| Formula | Space group | Case | Method | Remark | Mean atomic volume [Å3/atom] | lab value |
|---|---|---|---|---|---|---|
| B1 zirconium monocarbide | - | -1.5% (110) biaxial strain | PET-OMAD-S (machine-learned potential) | - | 12 | unstrained ZrC (Fm-3m): volume 12.98 Å³/atom (298 K, diffraction) |
| cubic aluminium arsenate | F-43m | - | DFT-PBEsol | doubtful: two programs disagree under PBEsol | 20 | AlAsO4 (P3121): volume 13.63 Å³/atom (293 K, diffraction) |
| zinc-blende indium(III) antimonide | F-43m | - | DFT-PBEsol | - | 35 | volume 33.85 Å³/atom (diffraction) |
| SrAuGa3 | I4mm | - | OFR2 | - | 20 | - |
| RbLiSnCl6 | P312 | at 3 GPa | DFT (r2SCAN) | - | 26 | - |
| cubic VMo | Pm-3m | 1/1 superlattice | DFT (r2SCAN) | - | 14 | - |
| orthorhombic Ba2Cu3P | Pmm2 | - | DFT (r2SCAN) | - | 24 | - |
| ZnHgSe2 | Cm | -1% uniaxial strain along [001] | MACE-MPA-0 (machine-learned potential) | - | 27 | - |
| trigonal In5AlAs3Sb3 | P3m1 | - | DFT-PBEsol | - | 30 | - |
| ZrTi5O6 | P-62m | - | MACE-MPA-0 (machine-learned potential) | - | 11 | - |
| tetragonal Ca2CuZnO4 | P4/mmm | - | DFT (r2SCAN) | - | 15 | - |
| tetragonal SrNaN | I4mm | - | DFT (r2SCAN) | - | 17 | - |
| orthorhombic NiSi2P3 | Imm2 | uniaxial [100] strain of +3% | DFT-PBEsol | - | 17 | - |
| AgAl4 | R-3m | +2% uniaxial strain along [11-20] | PET-OMAD-S (machine-learned potential) | - | 16 | - |
| rhombohedral ZrSHCl | R3m | - | PET-OMat-S+D3(BJ) (machine-learned potential) | - | 17 | - |
| gallium antimonide-I | - | at 2 GPa | r2SCAN+D4 | - | 28 | - |